Computed values

In experiments on InSe (R3m), the work function is 4.5 eV ((001) face, XPS secondary-electron cutoff). PBE+D3(BJ) predicts that the (0 1 0) InSe surface (Pnnm) (5.5-Å-thick slab) has an electron work function of 4.48 eV.
DFT-LDA gives a sheet of CuSnO2 (P4mm) (layer number N = 1) (remark: doubtful) an electron work function of 5.41 eV.
DFT (PBEsol) predicts that the (111) surface of HfIr3 (Pm-3m) (6.8 Å film) has an electron work function of 5.01 eV.
As measured, TaSe2 (P63/mmc) has a work function of 5.5 eV (film, 4 layers, in-situ ultraviolet photoemission). DFT (PBE) predicts that a sheet of TaSe2 (P63/mmc) (layer number N = 1) has an electron work function of 5.43 eV.
DFT (PBE) gives the (10-10) VMoN2 surface (P-3m1) (7.3-Å-thick slab) an electron work function of 4.43 eV.
DFT (PBE) gives the (001) surface of orthorhombic NiGe (Pnma) (8.6 Å film) an electron work function of 4.46 eV.
DFT (PBEsol) gives a sheet of Nb2MoWSe8 an electron work function of 5.48 eV.
DFT (PBE) predicts that the (0 1 0) Ba2Sn surface (Pnma) (5.7-Å-thick slab) has an electron work function of 1.96 eV.
DFT-LDA predicts that a neutral gallium monovacancy (V_Ga) (next to 1 Ga and 3 S) in a sheet of ordered GaSe0.5S0.5 (supercell of 36 atoms) (remark: doubtful) has an electron work function of 6.06 eV.
AM05 gives a (111) film of Au (roughly 12 Å in thickness, outermost Au sites occupied by Fe) an electron work function of 4.41 eV.
In experiments on HfSi2 (Cmcm), the work function is 4.51 eV (298 K). DFT (PBEsol) predicts that the (0 0 1) C49 HfSi2 surface (Cmcm) (7.3-Å-thick slab) has an electron work function of 4.34 eV.
PBE+D3(BJ) gives a (110) film of SrHg (about 8 Å thick, with Lu for the outermost Sr) an electron work function of 3.36 eV.
DFT (PBEsol) predicts that antimony-site titanium (Ti_Sb) (site 1 of 3) in a sheet of BiSb3Te6 (substitution level 1/6) (remark: doubtful) has an electron work function of 4.43 eV.
DFT (PBE) gives a (110) film of TaV4 (~8 Å thick ({321} of the parent cubic lattice), outermost V replaced by Ti) an electron work function of 3.69 eV.
In experiments on Al (Fm-3m), the work function is 4.08 eV (approximate, electrode metal). DFT (PBE) gives the (11-20) hcp Al surface (11.4-Å-thick slab) an electron work function of 3.82 eV.
rev-vdW-DF2 predicts that the (1 0 0) Ca3Au surface (Pnma) (11.7-Å-thick slab) has an electron work function of 3.01 eV.